Computed values

When a sheet of CoSO (space group No. 156) (1 layer) is calculated with rev-vdW-DF2 (remark: doubtful), the work function Φ is 5.44 eV.
When a (100) slab of RuPb2 (space group No. 136) (13.5 Å film) is calculated with DFT (PBEsol), the work function Φ is 3.93 eV.
We ran DFT (PBE) on the neutral Sn vacancy in a sheet of SnGeSe4 (36-atom cell) (remark: doubtful) and found that its work function Φ is 5.57 eV.
We ran r2SCAN meta-GGA on a (11-20) slab of TaNbC2 (space group No. 187) (6.0 Å film) and found that its work function Φ is 3.79 eV.
When a sheet of 6R-tantalum(IV) sulfide (1 layer) is calculated with PBE+D3(BJ), the work function Φ is 5.91 eV. Experiment gives TaS2 (P63/mmc) a work function of 5.6 eV.
We ran RPBE on a (110) slab of WGeSi (space group No. 107) (9.3 Å film) and found that its work function Φ is 4.44 eV.
When a (11-20) slab of In2PSb (space group No. 166) (3.9 Å film) is calculated with RPBE+D3 (remark: doubtful), the work function Φ is 4.30 eV.
We ran RPBE on a (001) slab of B27 titanium monosilicide (9.9 Å film) and found that its work function Φ is 3.69 eV.
We ran DFT (PBE) on a (001) slab of Al2Cu (space group No. 12) (4.5 Å film) and found that its work function Φ is 4.30 eV.
When the (110) surface of CoPt2Ni (space group Pmmm) (6.5 Å film) is calculated with DFT (PBE), the work function Φ is 5.22 eV.
When a (010) slab of Ru2PtNi (space group No. 8) (8.0 Å film) is calculated with r2SCAN meta-GGA, the work function Φ is 4.68 eV.
When the (100) surface of PdNi5 (space group C2/m) (7.5 Å film) is calculated with r2SCAN meta-GGA, the work function Φ is 4.25 eV.